Calculated properties

rev-vdW-DF2 gives a 2D sheet of CoSO (#156) (2-layer-thick film) a cleavage energy of 0.67 J/m². GGA-PBE predicts that N substituting for O (site 8 of 8) in Hf3ZrO8 (P1) (1 in 16) has a substitution energy of 5.21 eV. LDA predicts that the (0001) surface of alpha-quartz GeO2 (P3121) (9.4 Å film) has a mean distance to the nearest neighbour of 1.749 Å, a distance between the film's outermost nuclei of 7.319 Å and a shortest distance between two atoms of 1.730 Å. GGA-PBE predicts that α-cristobalite silicon(IV) oxide has a volume of 15.3 Å³ per atom. Measurements on SiO2 (P41212) find a volume of 14.36 Å³/atom (301 K, diffraction). LAK predicts that HfZr2TiSi4 (Pm) has a density of states within about 0.4 eV of the Fermi level of 0.298 states/eV per atom. rSCAN predicts that a Pb substitutional on Ga (PbGa) in GaAlNP (#156) (on 1 of 9 sublattice sites) (remark: doubtful: it includes the strain energy of another functional's geometry) has a substitution energy of 1.54 eV. vdW-DF-cx gives a (010) slab of HfTiO₄ (hafnium titanate) (#7) (4.7-Å-thick slab) (remark: doubtful: it includes the strain energy of another functional's geometry) a surface energy of 1.20 J/m². r²SCAN predicts that LuTaO4 (P2/c) (remark: doubtful: it includes the strain energy of another functional's geometry) has a formation energy of -3.52 eV per atom. LDA gives a (001) slab of BiSeCl (bismuth selenide chloride) (#62) (15.6-Å-thick slab) an electron affinity of 4.76 eV. GGA-PBEsol predicts that Pt₂GeSi (010) (#11) (5.5-Å-thick slab) has a surface energy of 1.52 J/m². rSCAN gives a neutral vacancy on the Ge sublattice (VGe) (next to 4 Si) in Ge₂Si₃ (#8) (30-atom cell, Si-rich growth conditions) (remark: doubtful: it includes the strain energy of another functional's geometry) a formation energy of 4.18 eV. GGA-PBEsol predicts that In₃GaAs₂Sb₂ (#156) has a density of states within about 0.4 eV of the Fermi level of 0.047 states/eV per atom. GGA-PBEsol gives Ti₅VC₆ (#12) an elastic Debye temperature of 961.1 K. GGA-PBEsol predicts that AlInPSb (#8) (remark: doubtful: it includes the strain energy of another functional's geometry) has a formation energy of -0.20 eV per atom. optB88-vdW gives In₂GaP₃ (11-20) (#156) (4.1-Å-thick slab) an ionization energy of 5.44 eV. MACE-MPA-0+D3(BJ) (machine-learned potential) gives a sheet of MnBi2Se2Te2 (R-3m) (1 layer) a cleavage energy of 0.49 J/m². r²SCAN predicts that CdIn₂S₄ (cadmium thioindate) (#227) has a formation energy of -0.81 eV per atom. GGA-PBEsol predicts that substitutional Ta (TaHf) in hcp hafnium metal (on 1 of 36 sublattice sites) has a lattice constant a of 3.147 Å, a lattice constant c of 4.994 Å, a mean distance from the doped site to its 12 nearest neighbours of 3.091 Å and a change in volume per atom of -0.504 %. PBE+D3(BJ) gives a 2D sheet of InGaSSe (#160) (3-layer-thick film) a cleavage energy of 0.33 J/m². r²SCAN gives a (0001) slab of ecandrewsite (zinc metatitanate) (13.8-Å-thick slab) an ionization energy of 6.69 eV. GGA-PBE predicts that the (11-20) surface of HfWN2 (P-6m2) (5.9 Å film) has a work function of 3.03 eV. GGA-PBEsol predicts that a N substitutional on O (NO) in Ba₂TiPbO₆ (#225) (doped with 16.7% nitrogen) has a net spin moment of the cell of 1 μB and a largest spin moment on one atom of 0.540 μB. TPSS gives a 2D sheet of In₂SeS (#160) (thickness 1 layer) (remark: doubtful) an ionization energy of 6.35 eV. r2SCAN+D3(BJ) gives GaAl (100) (#39) (4.6-Å-thick slab) (remark: doubtful: it includes the strain energy of another functional's geometry) a surface energy of 0.93 J/m².